ZrScInC (space group P-6m2, hexagonal), biaxial ε∥ = -2%, (10-10) plane by PET-MAD-S 1.6 (machine-learned potential) => volume 17.9 Å³/atom
δ-vanadium(III) nitride by GFN1-xTB (tight binding) => volume 8.3 Å³/atom [experimental value: volume = 8.82 Å³/atom (293 K, diffraction)]
GaAlN2 (space group P3m1), -1% biaxial strain in the (11-20) plane by DFT-PBE => volume 11.3 Å³/atom
tetragonal diplatinum silicide, biaxial ε∥ = -1%, (001) plane by DFT-PBE => volume 15.7 Å³/atom [experimental value: unstrained Pt2Si (I4/mmm): volume = 15.49 Å³/atom (diffraction)]
Al4Ga3As7 (space group R3m) by PET-MAD-S 1.6 (machine-learned potential) => volume 22.9 Å³/atom
LuCu2InO4 (space group P-3m1, trigonal) by DFT-PBE (remark: doubtful) => volume 14.6 Å³/atom
Sn2Ge3Si3 (space group Pm), +1.2% biaxial strain in the (001) plane by DFT-r2SCAN => volume 25.0 Å³/atom
AlB2N3 (space group P3m1, trigonal) by PET-OMat-S (machine-learned potential) => volume 7.5 Å³/atom
WVC2 (space group P3m1) by PET-OMat-S (machine-learned potential) => volume 12.2 Å³/atom
Bi2SbTe3 (space group P3m1) by PBE+D3(BJ) => volume 32.7 Å³/atom
ZrO2 (space group P42/nmc) by DFT-r2SCAN (remark: doubtful) => volume 11.3 Å³/atom [experimental value: volume = 11.13 Å³/atom (diffraction)]
SrPbF4 (space group R-3m, rhombohedral) by SevenNet-l3i5 (machine-learned potential) => volume 17.4 Å³/atom
Mg4SSeTe2 (space group P-42m) by DFT-PBEsol => volume 28.5 Å³/atom
InGa2AlAs4 (space group R3m, rhombohedral), uniaxial strain ∥ [0001]: -2% by PBE+D4 => volume 24.1 Å³/atom
Ru3Co2Ni (space group P-3m1) by DFT (LDA) (remark: doubtful) => volume 11.7 Å³/atom
MnFeNiO4 (space group Imma, orthorhombic), uniaxial strain ∥ [100]: -0.8% by MACE-MPA-0 (machine-learned potential) => volume 11.0 Å³/atom